Simulation summary

With HSE, we obtain for tellurium-site sulfur in zinc-blende ZnTe (S doping level: 6.25%) a calculated maximum bandgap in the neighbourhood of the Fermi energy of 2.102 eV and a calculated E_gap (HOMO-LUMO) of 2.102 eV. Experimentally, undoped ZnTe (F-43m) has a band gap of 2.26 eV (bulk).
Calculations on In6P5As in C2 with LDA yield a calculated maximum bandgap in the neighbourhood of the Fermi energy of 0.348 eV and a calculated E_gap (HOMO-LUMO) of 0.348 eV.
With DD-RSH-CAM, we obtain for HgB4O7 in Pmn21 (remark: doubtful) a calculated maximum bandgap in the neighbourhood of the Fermi energy of 5.114 eV.
Calculations on Pb8Sn8Se4SbTe11 in R3m with HSE yield a calculated maximum bandgap in the neighbourhood of the Fermi energy of 0.259 eV and a calculated E_gap (HOMO-LUMO) of 0.000 eV.
With HSE, we obtain for a neutral missing sulfur atom (next to 1 Cu, 2 In and 1 Sn) in AgCuIn2Sn2S8 in Imm2, #44 (calculated in a cell of 28 atoms) a calculated maximum bandgap in the neighbourhood of the Fermi energy of 0.219 eV and a calculated E_gap (HOMO-LUMO) of 0.219 eV.
With HSE06+D3(BJ), we obtain for Cl substituting for Se (site 2 of 3) in InGa3TeSe3 in P3m1 (1 in 12) (remark: doubtful) a calculated maximum bandgap in the neighbourhood of the Fermi energy of 0.533 eV, a total magnetic moment per cell of 0.000 μB and a largest atomic spin magnetic moment of 0.000 μB.
With optB88-vdW, we obtain for tungsten-site titanium (5-fold site) in alpha-La2W2O9 (1 out of 4) a calculated maximum bandgap in the neighbourhood of the Fermi energy of 3.426 eV and a calculated E_gap (HOMO-LUMO) of 3.426 eV.
Calculations on ordered Cd0.6Hg0.4Se in Cm, #8 with HSE yield a calculated maximum bandgap in the neighbourhood of the Fermi energy of 0.768 eV and a calculated E_gap (HOMO-LUMO) of 0.768 eV.
With HSE03, we obtain for Y3CuSiSe7 in P6_3, #173 a calculated maximum bandgap in the neighbourhood of the Fermi energy of 2.264 eV and a calculated E_gap (HOMO-LUMO) of 2.264 eV.
Calculations on Bi12O6GeS11 in Cmm2, #35 with r2SCANh yield a calculated maximum bandgap in the neighbourhood of the Fermi energy of 0.842 eV, a calculated E_gap (HOMO-LUMO) of 0.842 eV and a largest atomic spin magnetic moment of 0.674 μB.
With HSE06+D3(BJ), we obtain for the neutral phosphorus self-interstitial in aluminum thiophosphate (AlPS4) in C2/m, #12 (calculated in a cell of 48 atoms) a calculated maximum bandgap in the neighbourhood of the Fermi energy of 1.396 eV, a calculated E_gap (HOMO-LUMO) of 1.396 eV and a total magnetic moment per cell of 1 μB.
With r2SCAN0, we obtain for cinnabar-type cadmium telluride in P3_121, #152 a calculated maximum bandgap in the neighbourhood of the Fermi energy of 1.756 eV and a calculated E_gap (HOMO-LUMO) of 1.756 eV. Measurements on CdTe (phase not stated) find a band gap of 1.5 eV (rounded value).
Calculations on a neutral missing tellurium atom (site 4 of 8) in WMo2VTe8 in P3m1, #156 (calculated in a cell of 36 atoms) with HSEsol yield a calculated maximum bandgap in the neighbourhood of the Fermi energy of 0.339 eV, a calculated E_gap (HOMO-LUMO) of 0.339 eV, a total magnetic moment per cell of 5 μB and a largest atomic spin magnetic moment of 1.466 μB.
With PBEsol0, we obtain for gahnite (zinc aluminate) a calculated maximum bandgap in the neighbourhood of the Fermi energy of 6.618 eV and a calculated E_gap (HOMO-LUMO) of 6.618 eV.
Calculations on Sb substituting for Ga in delafossite CuGaO2 in R-3m (14.3% Sb) with TASK yield a calculated maximum bandgap in the neighbourhood of the Fermi energy of 1.946 eV and a calculated E_gap (HOMO-LUMO) of 1.946 eV. Experiment gives undoped CuGaO2 (R-3m) a band gap of 2.55 eV (powder, optical absorption).
With HISS, we obtain for nitrogen-site oxygen in Ga3AlN3P in R3m, #160 (1 out of 12) (remark: doubtful) a calculated maximum bandgap in the neighbourhood of the Fermi energy of 0.612 eV and a total magnetic moment per cell of 1 μB.